Computed values

At the MS-PBEl level, Sc<sub>3</sub>TiNi<sub>2</sub>Pd<sub>2</sub> [F222] shows a density of states within about 0.4 eV of the Fermi level of 0.771 states/eV per atom.
According to r²SCAN, the neutral point defect Cu<sub>Te</sub> in Sc<sub>6</sub>CuTe<sub>2</sub> [P-62m] (27-atom cell, μ<sub>i</sub> = μ<sub>i</sub>(pure element)) has a formation energy of 3.18 eV.
At the SevenNet-l3i5 (machine-learned potential) level, YCu<sub>4</sub>Al<sub>2</sub> [I4/mmm] shows a volume of 15.1 Å³/atom.
At the MS-B86bl level, the point defect As<sub>O</sub> (site 2 of 3) in WPO<sub>5</sub> [C2/c] (sublattice concentration 1/20) (remark: doubtful: it includes the strain energy of another functional's geometry) shows a substitution energy of 4.80 eV.
According to r²SCAN, a (010) film of AgCo<sub>2</sub>NiF<sub>8</sub> (around 10 Å in thickness, indices relative to the ordered structure's axes, outermost F exchanged for Br) has a work function of 6.19 eV.
At the WC level, Ba<sub>2</sub>CaWO<sub>6</sub> [C2/m] shows a calculated band gap of 2.82 eV. In experiments on Ba2CaWO6 (I4/m), the band gap is 3.6 eV (powder, diffuse reflectance).
At the r²SCAN level, the neutral point defect H<sub>i</sub> in Sc<sub>2</sub>IrPt [Cmmm] (calculated in a cell of 32 atoms) shows a largest shift of a host atom of 0.211 Å.
According to r²SCAN, the point defect Zn<sub>Al</sub> in A15 Mo<sub>3</sub>Al [Pm-3n] (sublattice concentration 1/8) has a lattice constant a of 4.943 Å, a mean distance from the doped site to its 12 nearest neighbours of 2.760 Å and a change in volume per atom of -0.167 %.
At the SevenNet-l3i5 (machine-learned potential) level, TiNbAlN [P-6m2] shows a lowest optical phonon at the zone centre (negative if imaginary) of 65.36 cm⁻¹.
At the DFT-LDA level, YTi<sub>2</sub>Rh<sub>3</sub> [P4/mmm] (remark: doubtful: it includes the strain energy of another functional's geometry) shows a formation energy of -0.76 eV/atom.
At the r2SCAN+rVV10 level, NiCuS<sub>4</sub> [C2/c] shows a mean spacing of the layers of 3.489 Å.
According to EAM (force field), Co<sub>3</sub>Ni<sub>4</sub>Al<sub>7</sub> [P4mm] has an elastic constant C44 of 68.00 GPa and a Poisson's ratio (Hill average) of 0.392.